Computed values

LuIn2GaO6 (R3, No. 146) by DFT-PBE (remark: doubtful) => calculated smallest direct gap 2.053 eV
Sn2ZrTiO6 (Fm-3m, No. 225) by DFT-PBE => calculated smallest direct gap 1.817 eV
MgGeN2 (R3m, No. 160), +0.75% biaxial strain in the (0001) plane by PBE0@PBE => calculated smallest direct gap 2.043 eV; vs measured: MgGeN2 (Pna21): band gap = 4.28 eV (film, optical transmittance)
Sr2PbTi3O9 (P4/mmm, No. 123), at 16 GPa by DFT-PBE => calculated smallest direct gap 2.165 eV